Simulation summary

When K2TiSi3O9 [R3] is calculated with r²SCAN, the ab-plane effective electron mass is 47 m₀.
In the lab, Li2O2 (P63/mmc) shows a bulk modulus of 94.77 GPa (powder, synchrotron XRD in a diamond anvil cell to 57 GPa). We ran r²SCAN on hexagonal Li2O2 [P63/mmc] and found that its first-order pressure coefficient of the electronic gap is 18.8 meV/GPa, its theoretical derivative of the band gap with respect to ln V is -1.52 eV, its theoretical direct band gap deformation potential ∂E_g,dir/∂ln V is -1.55 eV and its hydrostatic bulk modulus is 80.8 GPa.
When In₂Sc₆O [Fm-3m, cubic] is calculated with r²SCAN, the C_abs/V of a small sphere in water (400–700 nm) is 20 μm²/μm³ and the C_abs/V of a small sphere in water (700–1350 nm) is 5.6 μm²/μm³.
When CoHgCl₄ [P-42c, tetragonal] is calculated with HSE, the theoretical minimum direct band gap is 3.62 eV and the theoretical band-gap energy (incl. SOC) is 3.32 eV.
We ran r2SCAN+U on NaInPu2Cl8 [P2/m] and found that its absolute value of the nuclear quadrupole coupling constant of indium is 70.0 MHz and its highest ν_NQR(In) is 11.3 MHz.
We ran r²SCAN on GaZn₄Ba₅ [P4/mmm, tetragonal] and found that its ε_2 at 3 eV excluding the intraband (Drude) term is 3.6 and its ε_2 at 5 eV excluding the intraband (Drude) term is 3.0.
When ZnAu [P2/m, monoclinic] is calculated with r²SCAN, the N(E_F) with SOC is 0.23 per eV per atom.
We ran r2SCAN+rVV10 on InCa₂SbP [P2₁/m, monoclinic] and found that its formation energy from the elements is -0.94 eV atom⁻¹.
When Bi₈Au₃Ni [R-3, rhombohedral] is calculated with r2SCAN+rVV10, the first-neighbor distance r(Ni–Bi) is 2.67 Å and the first-neighbor distance r(Au–Bi) is 2.82 Å.
When ThCu₂AgCl₈ [P-1, triclinic] is calculated with r2SCAN+rVV10, the CBM effective mass is 15.00 m₀.
We ran r²SCAN on BeHgSe₂ [I-42d, tetragonal] and found that its DOS effective mass m_d* of the conduction band is 0.15 m₀, its effective density of states in the conduction band at 300 K is 1.5e+18 cm⁻³, its energy difference between the first and second conduction bands is 0.85 eV, its valence-band hole effective mass is 0.69 m₀, its density-of-states mass m_d* for holes is 0.82 m₀ and its valence-band effective DOS at 300 K is 1.9e+19 cm⁻³.
When AgPt₂Ir [R-3m, rhombohedral] is calculated with r²SCAN, the unscreened intraband plasma energy is 5.92 eV, the lowest of the three principal unscreened plasma energies is 3.92 eV, the plasmonic quality factor −ε_1/ε_2 at 633 nm is 0.73, the α_s (opaque sample) is 23 %, the light transmittance τ_v of a 10 nm layer is 18 % and the width of the photon-energy range with hyperbolic dispersion is 0.00 eV.